1. NbTi [Pm-3m, cubic]: DFT-PBEsol mean density of states in a window of roughly ±0.2 eV centred on EF 1.909 states/eV per atom, mean carrier speed at the Fermi energy 3.987 10⁵ m/s
2. ordered AlP0.2As0.4Sb0.4 [Cm, monoclinic]: DFT (LDA) average volume per atom 24.1 A^3/atom
3. KAg2PS4 [I-42m, tetragonal], at 6 GPa: HSE06@PBE theoretical band-gap energy 2.00 eV; vs experimental value: KAg2PS4 (I-42m) at ambient pressure: optical gap 2.92 eV (at an unstated temperature, from a Tauc plot)
4. AuNiSe2 [Amm2, orthorhombic], at 1.5 GPa: DFT-PBE average volume per atom 21.5 A^3/atom
5. ZnHgSSe [Pmm2], +1.5% biaxial strain in the (001) plane: SCAN ΔE vs. the undeformed cell 2.923 meV per atom, average in-plane stress (tensile positive) 1.025 GPa
6. ordered PbS0.5Se0.5, atomically thin sheet: AM05 (remark: doubtful) conduction band minimum below the vacuum level 3.00 eV
7. ordered TlCl0.5Br0.5 [P4/mmm, tetragonal]: HSEsol theoretical band-gap energy 2.52 eV
8. InLi3O2 [Cmme, orthorhombic]: r2SCAN+D4 average volume per atom 13.9 A^3/atom
9. ordered Sc0.5In0.25Al0.25N [P2/m, monoclinic], -1% biaxial strain in the (001) plane: DFT (LDA) static dielectric constant ε0 43.7
10. IrPdGe2 [P2_1, monoclinic]: WC mean density of states in a window of roughly ±0.2 eV centred on EF 0.578 states/eV per atom
11. RuCo [Cm, monoclinic]: DFT-PBE net magnetic moment μ 0.23 μ_B/atom
12. Ba2SrHf3O9 [P4/mmm, tetragonal]: SevenNet-0 (machine-learned potential) (remark: without LO-TO splitting) highest Γ-point phonon frequency 769 cm⁻¹
13. MgTiO3 [R3m]: rigid-ion Morse (force field) average volume per atom 11.4 A^3/atom; vs experimental value: MgTiO3 (R-3): volume 10.25 Å³/atom (diffraction)
14. LaNbSe4 [I4_1/a, tetragonal], -3% biaxial strain in the (001) plane, other dimensions held: HSE06@PBE theoretical band-gap energy 1.69 eV
15. Zr5SiN8 [I-4, tetragonal]: DFT-PBE (remark: doubtful) hole effective mass mh* harmonically averaged over directions 1.538 m_0
16. TaNiSi [F-43m, cubic]: DFT-r2SCAN (remark: without LO-TO splitting) highest Γ-point phonon frequency 306 cm⁻¹
17. ordered YRe2Si0.5Ge0.5C [Amm2, orthorhombic], at 12 GPa: optB88-vdW mean density of states in a window of roughly ±0.2 eV centred on EF 0.480 states/eV per atom
18. In2AlP3 [Imm2, orthorhombic]: DFT-r2SCAN unit-cell parameter a 4.065 Å, cell length b 12.20 Å, lattice constant c 5.756 Å, mass density 4.067 g/cc, mean distance to the closest neighbouring atom 2.428 Å
19. ordered In0.5Al0.5P0.5As0.5 [R3m, rhombohedral], +3% biaxial strain in the (0001) plane: DFT-PBEsol (remark: without LO-TO splitting) highest Γ-point phonon frequency 350 cm⁻¹
20. Fe3PtNi2 [P4/mmm, tetragonal]: PET-OMat-S (machine-learned potential) lowest zone-centre optic mode frequency (negative when imaginary) 82.08 cm⁻¹
21. Ge3Si5 [Cmm2], -1.6% uniaxial strain along [010]: DFT-r2SCAN ΔE vs. the undeformed cell 2.883 meV per atom, uniaxial normal stress (compression negative) -2.705 GPa
22. NaPSeTe [P3m1], at 1.5 GPa: DFT-PBE average volume per atom 30.7 A^3/atom
23. ordered Cd0.5Zn0.5Te [P3m1, trigonal]: bond-order (force field) (remark: without LO-TO splitting) highest Γ-point phonon frequency 225 cm⁻¹
24. HfCoNi2Si4 [Pm]: MACE-MPA-0 (machine-learned potential) average volume per atom 13.2 A^3/atom
25. ZrMo2O8, sheet, +2% biaxial strain in its plane: DFT (LDA) ionization energy 8.85 eV
26. LuBiAl2O6 [P4/mmm], at 10 GPa: HSE06@PBE theoretical direct gap Eg,dir 4.785 eV
27. YSc2AlN4 [Pm, monoclinic]: PET-OMAD-S (machine-learned potential) bulk elastic modulus 145 GPa
28. WReSe4, atomically thin sheet: PBEsol+SOC WF 4.34 eV
29. LaBiAl2O6 [I-42m, tetragonal], +1.5% uniaxial strain along [100], other dimensions held: LAK theoretical band-gap energy 3.29 eV
30. ordered Sn0.25Si0.75 [P-4m2, tetragonal]: DFT-r2SCAN elastic constant C33 132.6 GPa, elastic constant C44 62.78 GPa
31. Nb3W2Mo2 [Fmm2]: PET-OMat-S (machine-learned potential) average volume per atom 16.9 A^3/atom
32. Y2NiSi4O12 [C2/m, monoclinic]: PBE+U maximum site-projected spin moment 1.820 μ_B